{"formula": "K₄YU₃S₈", "sg": "No. 166", "xc": "r2SCAN+rVV10", "atomic volume [A^3/atom]": 26.5}
{"formula": "SrFeHf₂N₄", "sg": "No. 63", "xc": "r²SCAN", "atomic volume [A^3/atom]": 12.8}
{"formula": "Bi2O3", "sg": "Pbcn", "xc": "r²SCAN", "atomic volume [A^3/atom]": 17.6, "experiment": "Bi2O3 (P-421c): volume = 16.91 Å³/atom (diffraction)"}
{"formula": "Sc4WRu5", "sg": "P4/mmm", "xc": "r²SCAN", "atomic volume [A^3/atom]": 16.0}